Simulation summary

1. C16F8I2 [P21/c], at 8 GPa: LDA direction-averaged hole mass mh (harmonic mean) 1.527 mₑ
2. LuAgTeSe [P2/m]: PBEsol direction-averaged hole mass mh (harmonic mean) 0.153 mₑ
3. Mg3CdO4 [Cmmm]: LDA+U (remark: doubtful) direction-averaged hole mass mh (harmonic mean) 1.000 mₑ
4. defect chalcopyrite cadmium aluminum selenide, +1.6% biaxial strain in the (001) plane: PBEsol (remark: doubtful) direction-averaged hole mass mh (harmonic mean) 1.008 mₑ
5. BaF2 [P63/mmc]: PBEsol direction-averaged hole mass mh (harmonic mean) 2.214 mₑ, median ħω of optical transitions 12.43 eV
6. HfGeSi2O8 [P3]: PBEsol (remark: doubtful) direction-averaged hole mass mh (harmonic mean) 2.380 mₑ
7. C3BrN [P21/m], at 4 GPa: PBEsol+D3 (remark: doubtful) direction-averaged hole mass mh (harmonic mean) 1.129 mₑ
8. C22H10Cl4N2 [P-1], at 6 GPa: LDA (remark: doubtful) direction-averaged hole mass mh (harmonic mean) 1.405 mₑ
9. C12H12P2S2 [P-1], at 3 GPa: rVV10 direction-averaged hole mass mh (harmonic mean) 1.399 mₑ
10. InVO4 [I41/a], +3% shear strain between [100] and [001]: GLLB-SC (remark: doubtful) direction-averaged hole mass mh (harmonic mean) 2.190 mₑ
11. Sr3In2O6 [I4/mmm], +1.5% biaxial strain in the (001) plane, other dimensions held: PBEsol direction-averaged hole mass mh (harmonic mean) 0.900 mₑ, energy difference ΔE with respect to the unstrained lattice 5.395 meV/atom, average in-plane stress (tensile positive) 3.844 GPa
12. orthorhombic iron disilicide, +1.5% biaxial strain in the (100) plane: TASK direction-averaged hole mass mh (harmonic mean) 0.283 mₑ [lab value: unstrained FeSi2 (Cmce): hole mass 0.9 m_e (multi-band fit to Udono's measured conductivity)]
13. strontium indium oxide [Ama2], +1.5% biaxial strain in the (001) plane, other dimensions held: PBEsol direction-averaged hole mass mh (harmonic mean) 1.196 mₑ, energy difference ΔE with respect to the unstrained lattice 2.570 meV/atom, average in-plane stress (tensile positive) 1.557 GPa
14. MgTiO3 [P4mm]: LDA (remark: doubtful) direction-averaged hole mass mh (harmonic mean) 1.383 mₑ
15. AgGaClBr3 [P1]: PBEsol (remark: doubtful) direction-averaged hole mass mh (harmonic mean) 2.508 mₑ
16. C34H44 [P-1], at 1.5 GPa: HSE06+D3 (remark: doubtful) direction-averaged hole mass mh (harmonic mean) 5.706 mₑ
17. Cu2ZnCdGa2S6 [P1], +2.4% biaxial strain in the (001) plane: r2SCAN+D3(BJ) direction-averaged hole mass mh (harmonic mean) 0.498 mₑ, energy difference ΔE with respect to the unstrained lattice 10.76 meV/atom, average in-plane stress (tensile positive) 3.581 GPa
18. In2GaN3 [P-4m2]: r²SCAN direction-averaged hole mass mh (harmonic mean) 0.113 mₑ
19. ZnNbVO6 [Cm], -2% uniaxial strain along [100]: r²SCAN direction-averaged hole mass mh (harmonic mean) 1.454 mₑ, energy difference ΔE with respect to the unstrained lattice 2.068 meV/atom, axial stress under uniaxial loading (tensile positive) -2.650 GPa
20. CsKPdSe2 [Imm2]: TASK direction-averaged hole mass mh (harmonic mean) 1.293 mₑ
21. Cs2InCrCl6 [Fm-3m]: LDA (remark: not the ground state) direction-averaged hole mass mh (harmonic mean) 0.395 mₑ, maximum site-projected spin moment 2.685 Bohr magnetons
22. Cs2NiF5 [P4/mmm]: PBEsol (remark: doubtful) direction-averaged hole mass mh (harmonic mean) 0.852 mₑ
23. Zr2S3Se [Pm]: revTPSS direction-averaged hole mass mh (harmonic mean) 0.720 mₑ
24. C6H8O4 [P1], +3.6% biaxial strain in the (010) plane, other dimensions held: r2SCAN+D3(BJ) (remark: doubtful) direction-averaged hole mass mh (harmonic mean) 5.268 mₑ
25. C12H8O2S [C2/c], at 0.5 GPa: GAM direction-averaged hole mass mh (harmonic mean) 2.921 mₑ
26. dilithium disulfide [P63/mmc], +4.5% biaxial strain in the (0001) plane, other dimensions held: PBEsol (remark: doubtful) direction-averaged hole mass mh (harmonic mean) 0.810 mₑ
27. BaSr2AlO4F [I4/mcm], -2.4% biaxial strain in the (110) plane: PBEsol direction-averaged hole mass mh (harmonic mean) 1.735 mₑ, energy difference ΔE with respect to the unstrained lattice 11.22 meV/atom, average in-plane stress (tensile positive) -5.342 GPa
28. Pb2Hg3Te5 [I-4m2]: TASK direction-averaged hole mass mh (harmonic mean) 0.578 mₑ
29. barium molybdate(VI) [I41/amd]: r2SCAN-L (remark: doubtful) direction-averaged hole mass mh (harmonic mean) 2.804 mₑ
30. BT2 [C2/m], at 4 GPa: PBEsol direction-averaged hole mass mh (harmonic mean) 2.699 mₑ
31. C6H4BCl3N2Te [C2/m], on the lattice of C6H4BCl3N2Se: r2SCAN+D3(BJ)+SOC (remark: doubtful) direction-averaged hole mass mh (harmonic mean) 1.206 mₑ
32. Ruddlesden-Popper Ba2ZrO4, +3% shear strain between [001] and [100]: vdW-DF2 (remark: doubtful) direction-averaged hole mass mh (harmonic mean) 1.817 mₑ